First-principles data

Task: estimate the GGA-PBEsol result for orthorhombic In₄IrPdLa₂ in Amm2.
Answer: lowest optical phonon at the zone centre (negative if imaginary) 63.61 cm⁻¹

Task: estimate the DFT-LDA result for rhombohedral Al₃Ga₂N₅ in R3m.
Answer: calculated band gap 2.9 eV
Measurements on Al0.6Ga0.4N (alloy, wurtzite, P63mc) find a band gap of 4.72 eV (film, 295 K, optical transmission).

Task: estimate the HSE result for A15 Nb₃Sb (+2.4% biaxial strain in the (110) plane).
Answer: volume 19 Å³ per atom
Experiment gives unstrained Nb3Sb (Pm-3n) a volume of 18.19 Å³/atom (diffraction).

Task: estimate the revTPSS result for orthorhombic CoPS in Pmn2₁ (+2% uniaxial strain along [100], other dimensions held).
Answer: calculated band gap 0.2 eV
Experimentally, unstrained CoPS (pyrite-type derivative, tetragonal) has a band gap of 0.4 eV (298 K).

Q: What does HSE12 give for Sc2InYN4 in R-3m?
A: The calculated band gap is 2.0 eV.

Q: What does PET-MAD-S 1.6 (machine-learned potential) give for rhombohedral PbCdF₆ in R3̄?
A: The lowest optical phonon at the zone centre (negative if imaginary) is 91.48 cm⁻¹.

Task: estimate the GAM result for monoclinic SnPb₃Se₄ in C2/m.
Answer: energy of formation -0.4 eV per atom

Q: What does WC give for cubic NbGaO₄ in F4̄3m (+0.75% uniaxial strain along [110])?
A: The calculated band gap is 5.0 eV.

Q: What does r²SCAN+D3(BJ)-ATM give for Li2InAlSe4 in I-42m?
A: The hole mass (harmonic mean over directions) is 1.155 m_e.

Task: estimate the DFT-LDA result for tetragonal BSi₂As in I4̄2d (+0.5% biaxial strain in the (100) plane).
Answer: volume 16 Å³ per atom

Task: estimate the MACE-MPA-0 (machine-learned potential) result for monoclinic Tl₂LaAcSeS₃ in Pm.
Answer: transverse speed of sound in a polycrystal 1.667 km/s and elastic Debye temperature 174.4 K

Task: estimate the r²SCAN+D3(BJ) result for orthorhombic SiS2 in Ibam.
Answer: volume 24 Å³ per atom
When it is measured, the volume is 24.96 Å³/atom (diffraction).

Task: estimate the WC result for cubic GaAl₃ in Pm3̄m.
Answer: calculated band gap 0.0 eV

Task: estimate the mBEEF result for rhombohedral Cd₂Zn₂KAs₃ in R3̄m.
Answer: volume 25 Å³ per atom

Q: What does HSE give for MoGeO2 in C2/m?
A: The calculated band gap is 0.0 eV.

Q: What does TPSS give for Mg2Si3 in Pnnm (remark: doubtful)?
A: The density of states within about 0.2 eV of the Fermi level is 0.462 states/eV per atom.

Q: What does r²SCAN+D3(BJ) give for Zr2Ti2Pd3PtSi4 in Fmm2?
A: The mean electron mass is 0.97 electron masses.

Task: estimate the BEEF-vdW result for RbAgF2 in R-3m.
Answer: volume 28 Å³ per atom

Q: What does SevenNet-0 (machine-learned potential) give for orthorhombic MgCa₂AsSb in Cmc2₁?
A: The shear modulus (Hill average) is 15.30 GPa, the Young's modulus (Hill average) is 40.17 GPa, the Poisson's ratio (Hill average) is 0.313, the longitudinal speed of sound in a polycrystal is 3.987 km/s, the transverse speed of sound in a polycrystal is 2.079 km/s and the elastic Debye temperature is 227.4 K.

Q: What does revM06 give for Ruddlesden–Popper Ti₂Sr₃O₇?
A: The calculated smallest direct gap is 5.739 eV.

Q: What does HSEsol give for tetragonal Ti₄CN₂ in I4̄m2?
A: The calculated band gap is 0.0 eV.

Q: What does GGA-PBEsol give for La4CuIn3 in Pmm2 (+1% uniaxial strain along [010])?
A: The volume is 30 Å³ per atom.

Q: What does r²SCAN give for rhombohedral AlCoF₆ in R3̄ (remark: without LO-TO splitting)?
A: The top optical phonon is 662 cm⁻¹.

Task: estimate the PET-OMat-S (machine-learned potential) result for Mg4PdAl in I422.
Answer: energy of formation -0.3 eV per atom

Task: estimate the r²SCAN result for monoclinic Cd₂GeO₄ in C2/m (on the lattice of Cd2HfO4) (remark: doubtful).
Answer: mean electronic relative permittivity 5.600 and long-wavelength refractive index (mean over directions) 2.366

Q: What does DFT-LDA give for CdZnSSe in P63mc (on the lattice of MgZnSSe)?
A: The calculated smallest direct gap is 1.233 eV.
Experimentally, Cd0.5Zn0.5S0.5Se0.5 (wurtzite, P63mc) has a band gap of 2.43 eV (film, 300 K, optical transmission).

Task: estimate the r²SCAN+D3(BJ) result for HfZrS4 in P-3m1 (+1.5% biaxial strain in the (0001) plane).
Answer: strain normal to the (0001) plane -0.684 %

Task: estimate the BLYP result for Al2NP in P3m1 (remark: doubtful: the gap is so narrow that the bands may be crossed or inverted).
Answer: calculated band gap 0.1 eV

Task: estimate the r²SCAN result for monoclinic Cu2GeS3 in Cc (+0.8% uniaxial strain along [001]).
Answer: lattice constant a 6.427 Å, lattice constant b 11.18 Å, lattice constant c 6.495 Å, density 4.466 g/cm³, mean distance to the nearest neighbour 2.249 Å and shortest distance from Cu to its first shell of neighbours 2.278 Å
Experiment gives Cu2GeS3 (Cc) a = 5.3 Å (on the paper's own axes). Experiment gives unstrained Cu2GeS3 (Cc) a density of 4.36 g/cm³.

Task: estimate the PET-MAD-S 1.6+D3(BJ) (machine-learned potential) result for BiAs3S6 in P21/m.
Answer: bulk modulus 24 GPa

Task: estimate the HSE result for monoclinic SrCaF₂ in C2/m.
Answer: density of states within about 0.4 eV of the Fermi level 0.359 states/eV per atom

Q: What does PET-MAD-S 1.6 (machine-learned potential) give for HfTi2Zn in P4/mmm?
A: The energy of formation is -0.1 eV per atom.